First-principles data

HgIn4Sb4Te (R3m) by r2SCAN => average volume per atom 35.4 A^3/atom
TiNb2Mo3 intermetallic (Cmmm), ε_biax = -0.75% in the (010) plane by r2SCAN => average volume per atom 16.3 A^3/atom
NaCl-type neptunium monosulfide, ε_biax = +1.6% in the (001) plane by HSE06 (remark: doubtful: the cells may be in different spin or electronic states, so their differences needn't come from the stated change) => average volume per atom 22.5 A^3/atom
IrNiPd4 (Amm2) by PET-OMat-S (machine-learned potential) => average volume per atom 14.5 A^3/atom
GeI3 (R-3), ε_biax = +3% in the (10-10) plane by rev-vdW-DF2 => average volume per atom 44.5 A^3/atom
BaCaSnBiO6 (F-43m) by LDA => average volume per atom 14.4 A^3/atom
TiIrCu4 (F-43m) by LDA => average volume per atom 11.9 A^3/atom
theta-aluminum(III) oxide by rigid-ion Morse (force field) => average volume per atom 8.9 A^3/atom; vs experimental value: volume 9.37 Å³/atom (diffraction)
BaGa2B2O7 (Cmcm) by PBEsol => average volume per atom 12.3 A^3/atom; vs experimental value: volume 12.36 Å³/atom (diffraction)
pyrite-type palladium diselenide by PBEsol => average volume per atom 19.4 A^3/atom; vs experimental value: PdSe2 (Pbca): volume 21.20 Å³/atom (diffraction)
RhPtCu2Al2 intermetallic (Fmm2) by r2SCAN => average volume per atom 14.3 A^3/atom
ordered GeSe0.25S0.75 (P1) by rev-vdW-DF2 => average volume per atom 24.1 A^3/atom
scandium gallium aluminum nitride Sc3Ga2Al2N7 (R3m) by PBEsol => average volume per atom 9.8 A^3/atom
cadmium manganese telluride CdMnTe2 (Cm) by r2SCAN => average volume per atom 33.4 A^3/atom
φ-AgIn2 (I4/mcm) by PBEsol => average volume per atom 21.6 A^3/atom; vs experimental value: volume 22.17 Å³/atom (diffraction)
ScInSeTe2 (R-3m) by r2SCAN+D3(BJ) => average volume per atom 28.5 A^3/atom
calcium cadmium copper oxide CaCdCu4O6 (Pmm2) by PET-MAD-S 1.6 (machine-learned potential) => average volume per atom 12.0 A^3/atom
Hf3Ga2 intermetallic (P4/mbm), ε_biax = +1% in the (001) plane by mBEEF => average volume per atom 18.9 A^3/atom
IrCuAl2 intermetallic (Cmme), -2.4% [010] uniaxial strain by r2SCAN+D3(BJ) => average volume per atom 12.9 A^3/atom
barium strontium copper arsenide Ba2SrCu3As3 (R32), ordered R32 structure with 58% unlike-atom pairs by PBEsol => average volume per atom 23.3 A^3/atom
lanthanum lutetium vanadium oxide LaLuV2O8 (I-4m2), ε_biax = -1.6% in the (100) plane by MACE-MPA-0 (machine-learned potential) => average volume per atom 14.1 A^3/atom
In4GeSb2Te (I-42m) by LDA => average volume per atom 32.7 A^3/atom
Ta3VCo2 (Fmm2) by optPBE-vdW => average volume per atom 15.0 A^3/atom
titanium molybdenum tantalum silicide TiMo2TaSi4 (Pmm2), ε_biax = +1.2% in the (100) plane by PBEsol => average volume per atom 14.8 A^3/atom
tin platinum molybdenum selenide SnPt2MoSe8 (P2/m) by rev-vdW-DF2 => average volume per atom 22.3 A^3/atom
CrWO3 (R-3c) by PET-OMat-S (machine-learned potential) => average volume per atom 12.2 A^3/atom
Sc8Au6ZnIn intermetallic (C2/m) by PBEsol => average volume per atom 19.2 A^3/atom
copper thiogallate (CuGaS2) (Ima2) by SevenNet-0 (machine-learned potential) => average volume per atom 19.3 A^3/atom; vs experimental value: CuGaS2 (I-42d): volume 18.72 Å³/atom (diffraction)
AlB2-type BaGa2 by PBEsol => average volume per atom 27.8 A^3/atom
Ni2Cu2Sn3 intermetallic (Amm2) by HSE06 => average volume per atom 17.0 A^3/atom
C8H8N2O2 (C2/c) by r2SCAN+D4 => average volume per atom 8.9 A^3/atom; vs experimental value: volume 9.64 Å³/atom (173 K, diffraction)
Sn4SiCGe4 (P1), at 4 GPa by r2SCAN => average volume per atom 22.7 A^3/atom